{"formula": "TiTa2C3", "sg": "Immm", "xc": "r2SCAN", "volume [Å³ per atom]": 11}
{"formula": "GaInSSe", "sg": "P-6m2", "xc": "PBE+D3(BJ)", "volume [Å³ per atom]": 25}
{"formula": "Sn2Sb2O7", "sg": "P2_1/c", "xc": "PBEsol", "volume [Å³ per atom]": 19}
{"formula": "Al2BiLaO6", "sg": "R32", "case": "-1.5% biaxial strain in the (0001) plane", "xc": "PBE", "volume [Å³ per atom]": 11}
{"formula": "fcc Ti", "observed": "Ti (P63/mmc): volume 17.66 Å³/atom (diffraction)", "xc": "r2SCAN+D3(BJ)-ATM", "volume [Å³ per atom]": 17}
{"formula": "PbLaLiP2", "sg": "Pmmm", "xc": "PBEsol", "volume [Å³ per atom]": 21}
{"formula": "rock-salt CrN", "sg": "Fm-3m", "observed": "volume 8.92 Å³/atom (diffraction)", "xc": "RPBE", "remark": "not the ground state", "volume [Å³ per atom]": 9}
{"formula": "Ga2IrRu", "sg": "P4/mmm", "xc": "PET-OMat-S (machine-learned potential)", "volume [Å³ per atom]": 14}
{"formula": "Mg2HgSTe2", "sg": "P3m1", "xc": "PBEsol", "volume [Å³ per atom]": 30}
{"formula": "Sc6YN7", "sg": "C2/m", "case": "-1% biaxial strain in the (010) plane", "xc": "PBEsol", "volume [Å³ per atom]": 11}
{"formula": "GaNbC2", "sg": "P-3m1", "xc": "PBEsol", "volume [Å³ per atom]": 13}
{"formula": "AuPt3", "sg": "Pm-3m", "xc": "MACE-MPA-0 (machine-learned potential)", "volume [Å³ per atom]": 16}
{"formula": "HfTiV2O8", "sg": "Cm", "case": "+2.4% biaxial strain in the (010) plane", "xc": "PBEsol", "volume [Å³ per atom]": 12}
{"formula": "orthorhombic TiLa2O5", "case": "+0.8% uniaxial strain along [100]", "observed": "unstrained TiLa2O5 (Pnma): volume 15.46 Å³/atom (293 K, diffraction)", "xc": "PET-OMat-S+D3(BJ) (machine-learned potential)", "volume [Å³ per atom]": 15}
{"formula": "HfZrO4", "sg": "P-4m2", "case": "-1% uniaxial strain along [001]", "xc": "PW91", "volume [Å³ per atom]": 11}
{"formula": "MoZrN2", "sg": "R-3m", "case": "at 10 GPa", "xc": "PET-OMat-S (machine-learned potential)", "volume [Å³ per atom]": 11}